Calculated properties

Q: What does G0W0 with spin-orbit coupling give for orthorhombic lanthanum scandate?
A: The calculated bandgap energy is 7.0 eV.
Measurements on LaScO3 (Pnma) find a band gap of 6.0 eV (onset of optical conductivity).